DFT results

With GGA-PBEsol, we obtain for L10 MnPd (remark: not the ground state) a mean density of states in a window of roughly ±0.2 eV centred on E$_{F}$ of 0.448 states/eV per atom, an average Fermi velocity of 5.527 10⁵ m/s, a spin polarization near the Fermi level of -35.69 % and a largest atomic spin magnetic moment of 3.766 Bohr magnetons. Measurements on MnPd (CuAuI type, P4/mmm) find an ordered moment of 4.4 μB (for Mn, 298 K, neutron diffraction).
Calculations on BVO$_{4}$ [I-4, No. 82] (uniaxial strain ε = -0.8% along [110]) with GGA-PBEsol yield a cell parameter a of 4.959 Å, a cell parameter along the c axis of 7.276 Å, a density of 2.334 g/cm3, an average nearest-neighbor distance ⟨d$_{NN}$⟩ of 1.501 Å, a minimum distance from O to its nearest neighbors of 1.460 Å and a longest O bond length in the first coordination shell of 1.460 Å.
With GFN1-xTB (tight binding), we obtain for hexagonal-diamond Ge [P63/mmc] an elastic stiffness constant C$_{44}$ of 26.74 GPa, a Hill-averaged Poisson ratio of 0.307, a hardness (Vickers, empirical estimate) of 4.678 GPa, a longitudinal wave velocity of the polycrystalline aggregate of 4.738 km s⁻¹, a polycrystalline transverse sound velocity of 2.501 km s⁻¹ and a Debye temperature Θ$_{D}$ from the average sound velocity of 287.2 K. In experiments on Ge (Fd-3m), the Poisson's ratio is 0.279, the microindentation hardness is 7.644 GPa, the longitudinal speed of sound is 5400 m/s and the transverse speed of sound is 3.18 km/s (298 K, quasi-isotropic). In experiments on Ge (diamond, Fd-3m), the Debye temperature is 370 K (0 K).
With PET-OMat-S (machine-learned potential), we obtain for Cd3Mg3SeTe5 [Cm] a compression modulus of 36 GPa.
Calculations on ScInAl$_{2}$N$_{4}$ [Pm, No. 6] with HSE06 yield a calculated band-gap energy of 3.26 eV.
Calculations on Sb3B5N8 [P3m1] with LDA yield a mean density of states in a window of roughly ±0.4 eV centred on E$_{F}$ of 0.095 states/eV per atom.
Calculations on CsCl-type ScAl with GGA-PBEsol yield a volume of 18.7 Å^3/atom.
With GGA-PBEsol, we obtain for A15 V3Si [Pm-3n] (+1% biaxial strain in the (111) plane) a mean density of states in a window of roughly ±0.2 eV centred on E$_{F}$ of 1.485 states/eV per atom, a ΔE vs. the undeformed cell of 2.082 meV/atom and an avg. in-plane stress (+ = tension) of 2.743 GPa.
Calculations on Ag6GaSb [Pmm2] (-1.5% uniaxial strain along [100]) with r²SCAN yield a volume of 18.2 Å^3/atom.
Calculations on Si with spline MEAM (force field) yield a volume of 20.0 Å^3/atom. As measured, it has a volume of 20.02 Å³/atom (diffraction).
With GGA-PBE, we obtain for TaMo$_{2}$ [Fmmm, No. 69] a longest Mo bond length in the first coordination shell of 3.238 Å.
With vdW-DF-cx, we obtain for Cu$_{4}$In$_{3}$AlO$_{8}$ [C2/m, No. 12] (-0.75% (001) biaxial strain) a calculated minimum direct energy gap of 0.790 eV.